{"compound": "orthorhombic O4TaV", "space_group": "Cmmm", "method": "BLYP", "magnetic moment per atom [μB/atom]": 0.33}
{"compound": "rhombohedral CuFe5Se6", "space_group": "R-3", "system": "biaxial ε∥ = +1%, (0001) plane", "method": "PBE", "magnetic moment per atom [μB/atom]": 0.89}
{"compound": "cubic Mn3NZn", "space_group": "Pm-3m", "method": "r²SCAN", "remark": "not the ground state", "magnetic moment per atom [μB/atom]": 1.89}
{"compound": "Pt3Fe", "space_group": "P4/mmm", "method": "PW91", "magnetic moment per atom [μB/atom]": 0.00, "expt.": "Pt3Fe (disordered, Fm-3m): saturation moment per atom 1 μB (disordered by plastic deformation, 24.9 at.% Fe)"}
{"compound": "Fe2CoPd5", "space_group": "P4/mmm", "system": "+0.75% biaxial strain in the (100) plane", "method": "BLYP", "magnetic moment per atom [μB/atom]": 1.20}
{"compound": "rhombohedral Al3Co4Si", "space_group": "R3", "method": "LDA", "magnetic moment per atom [μB/atom]": 0.18}
{"compound": "spinel Cr2S4Zn", "system": "-1% uniaxial strain parallel to [001]", "method": "r²SCAN", "magnetic moment per atom [μB/atom]": 0.86, "expt.": "unstrained Cr2S4Zn (Fd-3m): saturation moment per atom 0.8571 μB (single crystal, in a saturating field, 1.5 K, pulsed-field magnetisation)"}
{"compound": "VBr3", "system": "sheet, +1.5% biaxial strain in its plane", "method": "PBEsol", "magnetic moment per atom [μB/atom]": 0.50}
{"compound": "monoclinic Bi4EuMg4Yb", "space_group": "C2/m", "method": "PBEsol", "remark": "4f moments left out", "magnetic moment per atom [μB/atom]": 0.70}
{"compound": "Fe4Zn13Si4", "space_group": "F-43m", "method": "PBE", "magnetic moment per atom [μB/atom]": 0.00}
{"compound": "LiMnPO4", "space_group": "Pnma", "method": "PBE", "remark": "not the ground state", "magnetic moment per atom [μB/atom]": 0.71}
{"compound": "Sr2HfMnO6", "space_group": "P4/mmm", "system": "at 20 GPa", "method": "r²SCAN", "remark": "not the ground state", "magnetic moment per atom [μB/atom]": 0.30}
{"compound": "tetragonal NbNi3", "space_group": "I4/mmm", "system": "lattice parameters set to VNi3 values", "method": "WC", "magnetic moment per atom [μB/atom]": 0.00}
{"compound": "KLaCrO3", "space_group": "Imm2", "system": "on the lattice of KYCrO3", "method": "PBEsol", "magnetic moment per atom [μB/atom]": 0.48}
{"compound": "hexagonal Fe4NbSc", "space_group": "P-6m2", "system": "5 GPa", "method": "PBE", "magnetic moment per atom [μB/atom]": 0.90, "expt.": "Sc0.5Nb0.5Fe2 (alloy, P63/mmc) at ambient pressure: saturation moment per atom 0.1433 μB (4 K, magnetometry)"}
{"compound": "Mn5FeSn2", "space_group": "Amm2", "system": "at 10 GPa", "method": "AM05", "magnetic moment per atom [μB/atom]": 1.17}
{"compound": "orthorhombic CsF4V", "space_group": "Pmmn", "method": "PBE+U", "magnetic moment per atom [μB/atom]": 0.00}
{"compound": "RuCo2Cu", "space_group": "Imm2", "system": "-4.5% uniaxial strain along [010], other dimensions held", "method": "PBEsol", "magnetic moment per atom [μB/atom]": 0.62}
{"compound": "MnS2", "space_group": "R-3m", "system": "on the lattice of TaS2", "method": "rev-vdW-DF2", "magnetic moment per atom [μB/atom]": 0.98}
{"compound": "orthorhombic Ba2LaMn4O8", "space_group": "Cmmm", "method": "r²SCAN", "magnetic moment per atom [μB/atom]": 1.22}
{"compound": "Ti3ReS4Se4", "space_group": "P-6m2", "system": "on the lattice of Mo3ReS4Se4", "method": "PBE+D3(BJ)", "magnetic moment per atom [μB/atom]": 0.04}
{"compound": "tetragonal LaMnZn2", "space_group": "P4/mmm", "system": "-1% uniaxial strain parallel to [100]", "method": "LDA", "magnetic moment per atom [μB/atom]": 0.84}
{"compound": "monoclinic F4Li3Mn3O4", "space_group": "C2/m", "method": "PBE+U", "magnetic moment per atom [μB/atom]": 0.86}
{"compound": "cubic CrCsF6K2", "space_group": "Fm-3m", "method": "r²SCAN", "magnetic moment per atom [μB/atom]": 0.30}
{"compound": "IrCo", "space_group": "R-3m", "system": "-0.75% biaxial strain in the (0001) plane", "method": "PBE", "remark": "not the ground state", "magnetic moment per atom [μB/atom]": 0.85}
{"compound": "NiWO4", "space_group": "P2/c", "method": "HSE06", "magnetic moment per atom [μB/atom]": 0.33}
{"compound": "NiO", "space_group": "Fm-3m", "method": "MS2", "remark": "not the ground state", "magnetic moment per atom [μB/atom]": 1.00}
{"compound": "hexagonal S2Se2VW", "space_group": "P-6m2", "method": "r2SCAN+rVV10", "magnetic moment per atom [μB/atom]": 0.15}
{"compound": "TiRuO4", "space_group": "Cmmm", "method": "PBE", "magnetic moment per atom [μB/atom]": 0.22}
{"compound": "FeNiBAs", "space_group": "Pm", "system": "at 6 GPa", "method": "RPBE", "magnetic moment per atom [μB/atom]": 0.17}
{"compound": "rhombohedral Cr2CuGaSe6", "space_group": "R3", "system": "+1% uniaxial strain parallel to [0001]", "method": "HSEsol", "magnetic moment per atom [μB/atom]": 0.45}
{"compound": "tetragonal AsCd2Mn2P", "space_group": "P4mm", "method": "PBEsol", "magnetic moment per atom [μB/atom]": 0.00}